{"formula": "ScGaO3", "sg": "Pm-3m", "xc": "MACE-MPA-0+D3(BJ) (machine-learned potential)", "remark": "without LO-TO splitting", "ω_max(Γ) [cm-1]": 783}
{"formula": "zinc-blende GaP", "sg": "F-43m", "xc": "r²SCAN", "remark": "without LO-TO splitting", "ω_max(Γ) [cm-1]": 368, "experiment": "highest zone-centre phonon 364.2 cm⁻¹ (far-infrared ellipsometry)"}
{"formula": "MoSeTe", "sg": "R3m", "case": "+6.75% [1-100]/[11-20] shear strain", "xc": "r²SCAN+rVV10", "remark": "without LO-TO splitting", "ω_max(Γ) [cm-1]": 320}
{"formula": "La2TiScO6", "sg": "R-3", "xc": "SevenNet-l3i5 (machine-learned potential)", "remark": "without LO-TO splitting", "ω_max(Γ) [cm-1]": 611}
{"formula": "Au2PdSn3", "sg": "R-3c", "xc": "PBEsol", "remark": "without LO-TO splitting", "ω_max(Γ) [cm-1]": 181}
{"formula": "L10 PdZn", "sg": "P4/mmm", "case": "-1% uniaxial strain along [100]", "xc": "PBEsol", "remark": "without LO-TO splitting", "ω_max(Γ) [cm-1]": 216}
{"formula": "MgBi", "sg": "P-6m2", "case": "(0001)-plane biaxial strain: +2%", "xc": "LDA", "remark": "without LO-TO splitting", "ω_max(Γ) [cm-1]": 213}
{"formula": "Al2SeS", "case": "sheet, on the lattice of Ga2SeS", "xc": "PBEsol", "remark": "without LO-TO splitting", "ω_max(Γ) [cm-1]": 471}
{"formula": "CsCl-type cobalt monoaluminide", "case": "under 6 GPa pressure", "xc": "CHGNet 0.3.0 (machine-learned potential)", "remark": "without LO-TO splitting", "ω_max(Γ) [cm-1]": 247}
{"formula": "Y2O3 (yttrium(III) oxide)", "sg": "R-3c", "case": "+1.5% equibiaxial strain in (0001), other strain components zero", "xc": "PBE", "remark": "without LO-TO splitting", "ω_max(Γ) [cm-1]": 541, "experiment": "unstrained Y2O3 (Ia-3): highest zone-centre phonon 592 cm⁻¹ (powder, Raman)"}
{"formula": "CaC2-type strontium dicarbide", "case": "-3% [110] uniaxial strain", "xc": "PBEsol", "remark": "without LO-TO splitting", "ω_max(Γ) [cm-1]": 1838, "experiment": "unstrained SrC2 (I4/mmm): highest zone-centre phonon 1850 cm⁻¹ (powder)"}
{"formula": "AlN (aluminium nitride)", "sg": "Fm-3m", "case": "-4.5% equibiaxial strain in (110), other strain components zero", "xc": "r²SCAN", "remark": "without LO-TO splitting", "ω_max(Γ) [cm-1]": 649, "experiment": "AlN (F-43m): highest zone-centre phonon 646 cm⁻¹ (film, infrared spectroscopic ellipsometry)"}